## Ag3Br2Cl [P-3m1]
r2SCAN meta-GGA results
frequency of the lowest Γ-point optical mode (negative values denote imaginary frequencies): 37.31 1/cm
orientationally averaged electronic relative permittivity εr,∞: 5.013

## HgNi6Sn [R-3m]
SevenNet-l3i5 (machine-learned potential) results
frequency of the lowest Γ-point optical mode (negative values denote imaginary frequencies): 54.08 1/cm

## MgHgZnS3 [P3m1], -2.4% biaxial strain in the (0001) plane, other dimensions held
GGA-PBEsol results
frequency of the lowest Γ-point optical mode (negative values denote imaginary frequencies): 22.65 1/cm

## TlBiSe2 [R-3m], on the lattice of TlBiS2
SevenNet-l3i5 (machine-learned potential) results
frequency of the lowest Γ-point optical mode (negative values denote imaginary frequencies): 50.31 1/cm

## CrFeN2 [P-4m2]
PET-OMat-S (machine-learned potential) results
frequency of the lowest Γ-point optical mode (negative values denote imaginary frequencies): 184.3 1/cm

## SSeZr, sheet
PET-OMat-S (machine-learned potential) results
frequency of the lowest Γ-point optical mode (negative values denote imaginary frequencies): 93.11 1/cm

## K3Nb2O9Ta [Cm]
MACE-MPA-0 (machine-learned potential) results
frequency of the lowest Γ-point optical mode (negative values denote imaginary frequencies): 71.36 1/cm

## orthorhombic LaO3Sc
GGA-PBEsol results
frequency of the lowest Γ-point optical mode (negative values denote imaginary frequencies): 90.21 1/cm

## N2OZr2 [I4/mmm]
GGA-PBEsol results
frequency of the lowest Γ-point optical mode (negative values denote imaginary frequencies): 164.3 1/cm
orientationally averaged electronic relative permittivity εr,∞: 5.908
mean long-wavelength refractive index: 2.431

## rutile O2Ti [P42/mnm], under uniaxial strain of +1.5% in the [110] direction
GGA-PBEsol results
frequency of the lowest Γ-point optical mode (negative values denote imaginary frequencies): -90.17 1/cm
orientationally averaged electronic relative permittivity εr,∞: 7.914
mean long-wavelength refractive index: 2.813
measured: unstrained O2Ti (P42/mnm): electronic permittivity 6.34 (average over crystal directions); unstrained O2Ti (rutile, P42/mnm): refractive index 2.71 (at 500 nm)

## AlBNP [P3m1], -1% biaxial strain in the (0001) plane
GGA-PBEsol results
frequency of the lowest Γ-point optical mode (negative values denote imaginary frequencies): 179.1 1/cm

## Pt2Si [Fm-3m]
GGA-PBE results
frequency of the lowest Γ-point optical mode (negative values denote imaginary frequencies): 154.1 1/cm

## MgCdTe2 [R3m]
GGA-PBE results
frequency of the lowest Γ-point optical mode (negative values denote imaginary frequencies): 33.50 1/cm

## Hg4As [R-3m]
PET-OMat-S (machine-learned potential) results
remark: doubtful: it relaxed to a cell whose proportions differ from the given one's by over 8%
frequency of the lowest Γ-point optical mode (negative values denote imaginary frequencies): -37.33 1/cm

## NiSiTi [P-62m]
SevenNet-0 (machine-learned potential) results
frequency of the lowest Γ-point optical mode (negative values denote imaginary frequencies): 129.0 1/cm

## BiNa6Sb [P-6m2]
r2SCAN meta-GGA results
frequency of the lowest Γ-point optical mode (negative values denote imaginary frequencies): 43.26 1/cm

## ordered MgS0.5Se0.5 [P4/mmm]
MACE-MPA-0 (machine-learned potential) results
frequency of the lowest Γ-point optical mode (negative values denote imaginary frequencies): 88.53 1/cm

## Ca3PSb [Pmm2], -0.75% biaxial strain in the (010) plane
GGA-PBEsol results
frequency of the lowest Γ-point optical mode (negative values denote imaginary frequencies): 64.14 1/cm

## TiSiC2 [R3m], -1% uniaxial strain along [0001]
GGA-PBE results
frequency of the lowest Γ-point optical mode (negative values denote imaginary frequencies): 171.7 1/cm

## Ag2Sc [I4/mmm]
PET-OMat-S (machine-learned potential) results
frequency of the lowest Γ-point optical mode (negative values denote imaginary frequencies): 118.6 1/cm

## L12 NbRu3 [Pm-3m], -2.4% biaxial strain in the (001) plane, other dimensions held
r2SCAN meta-GGA results
frequency of the lowest Γ-point optical mode (negative values denote imaginary frequencies): 155.5 1/cm

## AlO3Sc [R-3]
r2SCAN meta-GGA results
frequency of the lowest Γ-point optical mode (negative values denote imaginary frequencies): 237.4 1/cm

## PbGeSi4 [Imm2]
PET-MAD-S 1.6 (machine-learned potential) results
frequency of the lowest Γ-point optical mode (negative values denote imaginary frequencies): 66.01 1/cm

## ordered Cd0.5Zn0.5Se [P-4m2]
GGA-PBE results
frequency of the lowest Γ-point optical mode (negative values denote imaginary frequencies): 51.03 1/cm